Calculated properties

RuO2 (P42/mnm), +2.4% biaxial strain in the (001) plane, other dimensions held / GGA-PBEsol / average nearest-neighbor distance: 1.976 angstrom / minimum first-shell distance around Ru: 1.976 angstrom / largest Ru–ligand distance in the first coordination shell: 1.995 angstrom
ordered TiS1.5Se0.5 (#156), -2.4% equibiaxial strain in (0001), other strain components zero / LDA / DOS within ~0.2 eV of E_F: 0.305 states/eV per atom
Al2PAs (P3m1), on the lattice of Ga2PAs / GFN1-xTB (tight binding) / compression modulus: 46 GPa
rutile VO2 (P42/mnm), -0.5% uniaxial strain along [001] / GGA-PBEsol / magnetization M: 0.33 μ_B/atom
InGa2AlSb4 (#160) / GGA-PBEsol / a-axis lattice constant: 4.406 angstrom / length of lattice vector c: 43.19 angstrom / density: 5.272 g/cm3 / average nearest-neighbor distance: 2.672 angstrom / minimum first-shell distance around Ga: 2.650 angstrom / largest Ga–ligand distance in the first coordination shell: 2.680 angstrom
BaSrHf2O6 (P4/mmm), -1.5% biaxial strain in the (110) plane / HSE06@PBE / calculated band gap: 5.37 eV
W3AlC2 (#194) / GGA-PBEsol / V/N: 12.3 Å^3/atom
AlB2As3 (#155) / GGA-PBE / DOS within ~0.4 eV of E_F: 0.328 states/eV per atom
Pb2SbTaO6 (#38) / SevenNet-0 (machine-learned potential) (remark: without LO-TO splitting) / ω_max(Γ): 805 1/cm
InTe (#187) / PBE+D3(BJ) / compression modulus: 23 GPa; vs measured: InTe (I4/mcm): bulk modulus = 28.7 GPa (high-pressure diffraction)
TiVO4 (Pmc21) / GGA-PBEsol / a-axis lattice constant: 3.769 angstrom / unit cell dimension b: 8.690 angstrom / length of lattice vector c: 5.831 angstrom / density: 2.831 g/cm3 / average nearest-neighbor distance: 1.813 angstrom / minimum V–neighbor distance d_min: 1.743 angstrom
InAl2Bi3 (#119) / GGA-PBE / wavenumber of the lowest-lying optical phonon at the Brillouin zone centre (negative if imaginary): 30.57 1/cm
Pb6S5Se (#164), -1.2% (0001) biaxial strain / PET-OMat-S (machine-learned potential) / V/N: 27.2 Å^3/atom
InGa2Al3P6 (#8) / SevenNet-l3i5 (machine-learned potential) / compression modulus: 72 GPa
ordered Hf0.5Zr0.5N (#129) / PET-MAD-S 1.6 (machine-learned potential) / V/N: 11.9 Å^3/atom
NbS2, two-dimensional crystal, biaxial in-plane strain ε = -1.5% / GGA-PBEsol / DOS within ~0.2 eV of E_F: 0.583 states/eV per atom / E_strain: 6.016 meV per atom / mean in-plane 2D stress (positive = tensile): -1.899 N/m
SeMoO6 (P4/mmm) / PET-MAD-S 1.6 (machine-learned potential) / wavenumber of the lowest-lying optical phonon at the Brillouin zone centre (negative if imaginary): -267.7 1/cm
MgPbO2 (#99) / vdW-DF-cx (remark: doubtful: it relaxed to a cell whose proportions differ from the given one's by over 8%) / compression modulus: 40 GPa
NiPd (#187) / EAM (force field) (remark: without LO-TO splitting) / ω_max(Γ): 248 1/cm
Ge2BiAsTe5 (P3m1), P3m1 order with 10% unlike pairs / GGA-PBE (remark: doubtful: it includes the strain energy of another functional's geometry) / relative energy vs. the P3m1 ordering with 20% heteroatomic pairs: 17.66 meV per atom
rock-salt InSb, -0.5% uniaxial strain parallel to [111] / GGA-PBEsol (remark: without LO-TO splitting) / ω_max(Γ): 110 1/cm; vs measured: unstrained InSb (zinc blende, F-43m): highest zone-centre phonon = 180 cm⁻¹ (Raman spectroscopy)
τ-boride Ta2Co21B6 / SevenNet-0 (machine-learned potential) / V/N: 10.0 Å^3/atom
HfZrTi2Se8 (#21), -2.25% (010) biaxial strain / r²SCAN / V/N: 24.6 Å^3/atom
AlSi2O6 (C222) / SCAN (remark: doubtful: it includes the strain energy of another functional's geometry) / heat of formation: -2.81 eV atom⁻¹
SrZn2As2 (P4/nmm) / GGA-PBEsol / V/N: 20.7 Å^3/atom
Fe9PtNi2 (#123) / MACE-MPA-0 (machine-learned potential) / single-crystal elastic constant C44: 120.2 GPa
Sn2GeSi (P3m1), +1.5% biaxial strain in the (0001) plane, other dimensions held / GFN1-xTB (tight binding) / E_strain: 5.545 meV per atom / avg. in-plane stress (+ = tension): 2.087 GPa
YScInN3 (#156), -3% (0001) biaxial strain / r²SCAN / mean high-frequency relative permittivity: 8.217
SrPbTi2O6 (#123), +2% (001) biaxial strain / r2SCAN+rVV10 / conduction-band effective mass: 0.69 mₑ
Cs2HgInBr6 (#225), at a pressure of 1.5 GPa / GGA-PBEsol / a-axis lattice constant: 10.97 angstrom / density: 5.342 g/cm3 / average nearest-neighbor distance: 2.936 angstrom / average of the 6 shortest interatomic distances from the Hg site: 2.796 angstrom
Ce2BiAlO6 (#123) / MACE-MPA-0 (machine-learned potential) / V/N: 14.0 Å^3/atom
ordered Ge0.5Si0.5O2 (#14) / GGA-PBE / V/N: 8.8 Å^3/atom